{"compound": "tetragonal CsSnI₃", "space_group": "P4/mbm, tetragonal", "method": "DFT-PBE", "energy of formation [eV per atom]": -1.09}
{"compound": "HfTiN", "space_group": "Pmn21", "system": "-0.8% uniaxial strain along [010]", "method": "DFT-PBE", "density of states within about 0.2 eV of the Fermi level [states/eV per atom]": 0.475}
{"compound": "VTiSi4", "space_group": "F222", "method": "DFT-PBEsol", "density [g/cm³]": 4.438, "mean distance to the nearest neighbour [Å]": 2.489, "lattice constant a [Å]": 4.660, "lattice constant b [Å]": 8.055, "lattice constant c [Å]": 8.418, "mean distance from the V site to its 10 nearest neighbours [Å]": 2.616}
{"compound": "monoclinic In₄BrClI₂", "space_group": "Cm, monoclinic", "system": "at 0.5 GPa", "method": "DFT-PBEsol", "longest distance from In to its first shell of neighbours [Å]": 3.711, "change in volume [%]": -2.224}
{"compound": "Ruddlesden-Popper Ba2ZrO4", "space_group": "I4/mmm", "method": "HSE06@PBE", "theoretical smallest direct gap [eV]": 5.127}
{"compound": "2H-SiC", "system": "+1.5% shear strain between [1-100] and [0001]", "method": "DFT-PBEsol", "static permittivity": 10.6, "expt.": "unstrained SiC (4H, P63mc): static permittivity = 10 (300 K)"}
{"compound": "orthorhombic Cd₂HgF₆", "space_group": "Immm, orthorhombic", "system": "+2% biaxial strain in the (100) plane", "method": "SevenNet-l3i5 (machine-learned potential)", "volume [Å³ per atom]": 14.4}
{"compound": "monoclinic LiAsF₄", "space_group": "C2/m, monoclinic", "method": "PBE+D3(BJ)", "shear modulus (Hill average) [GPa]": 13.56, "Young's modulus (Hill average) [GPa]": 34.14, "Poisson's ratio (Hill average)": 0.259}
{"compound": "fergusonite LaNbO₄", "method": "DFT-PBEsol", "lattice constant a [Å]": 7.248, "lattice constant b [Å]": 11.43, "lattice constant c [Å]": 5.157, "density [g/cm³]": 6.022, "mean distance to the nearest neighbour [Å]": 1.974, "β of the conventional cell [°]": 130.2, "expt.": "a = 5.558, b = 11.529, c = 5.201 Å (monoclinic fergusonite, 300 K, I2/a setting, powder XRD, on the paper's own axes), density = 5.906 g/cm³ (monoclinic, powder, X-ray density, XRD unit cell)"}
{"compound": "AlIn₄GaTe₃Se₃", "system": "2D sheet, +1.5% biaxial strain in its plane", "method": "DFT-r2SCAN", "mean electron mass [electron masses]": 0.16}
{"compound": "orthorhombic Mn₂GaAl", "space_group": "Pmmm, orthorhombic", "system": "spins ferromagnetic", "method": "RPBE", "volume [Å³ per atom]": 13.8}
{"compound": "rock-salt TaC", "method": "revPBE", "density of states within about 0.2 eV of the Fermi level [states/eV per atom]": 0.320, "mean Fermi velocity [10⁵ m/s]": 9.536}
{"compound": "AgCuAl2", "space_group": "R3m", "system": "-1% biaxial strain in the (11-20) plane", "method": "EAM (force field)", "volume [Å³ per atom]": 15.5}
{"compound": "rhombohedral GaBPAs", "space_group": "R3m, rhombohedral", "method": "MACE-MPA-0 (machine-learned potential)", "bulk modulus [GPa]": 89}
{"compound": "CuI", "system": "2D sheet, -1.5% uniaxial strain in its plane, at right angles to a shortest lattice vector", "method": "PBEsol+D3(BJ)", "electron affinity [eV]": 2.54}
{"compound": "monoclinic Al₂Te₃", "space_group": "Cc, monoclinic", "method": "PET-MAD-S 1.6 (machine-learned potential)", "volume [Å³ per atom]": 32.5}
{"compound": "Cu2O", "space_group": "Pn-3m", "system": "+2.4% biaxial strain in the (111) plane, other dimensions held", "method": "SevenNet-0+D3(BJ) (machine-learned potential)", "remark": "without LO-TO splitting", "top optical phonon [cm⁻¹]": 558, "expt.": "unstrained Cu2O (cuprite, Pn-3m): highest zone-centre phonon = 605 cm⁻¹ (single crystal, infrared reflectance with Kramers-Kronig transformation)"}
{"compound": "orthorhombic SiO₂", "space_group": "Pna2₁, orthorhombic", "system": "+0.75% shear strain between [100] and [010]", "method": "DFT-PBE", "theoretical smallest direct gap [eV]": 5.661, "expt.": "unstrained SiO2 (P42/mnm): optical gap = 8.75 eV (single crystal, 290 K, optical absorption threshold)"}
{"compound": "orthorhombic LiZr₂NiIn", "space_group": "Cmmm, orthorhombic", "method": "SCAN", "density of states within about 0.2 eV of the Fermi level [states/eV per atom]": 0.775}
{"compound": "orthorhombic WMoSe₄", "space_group": "Pmma, orthorhombic", "system": "+2% biaxial strain in the (100) plane", "method": "PBE+D3(BJ)", "static permittivity": 14.3}
{"compound": "trigonal MnRuCo₂Si₂", "space_group": "P3̄m1, trigonal", "method": "PET-OMat-S (machine-learned potential)", "lowest optical phonon at the zone centre (negative if imaginary) [cm⁻¹]": 174.2}
{"compound": "rock-salt GeS", "space_group": "Fm3̄m, cubic", "system": "at 15 GPa", "method": "DFT-PBE", "remark": "without LO-TO splitting", "top optical phonon [cm⁻¹]": 106}
{"compound": "diamond-cubic Si", "space_group": "Fd3̄m, cubic", "system": "at 1.5 GPa", "method": "DFT-HSE06", "theoretical band gap [eV]": 1.11, "expt.": "Si (Fd-3m) at ambient pressure: band gap = 1.1 eV (bulk)"}
{"compound": "monoclinic V₇AgO₁₂", "space_group": "C2/m, monoclinic", "method": "PBE+U", "largest spin moment on one atom [μB]": 1.910}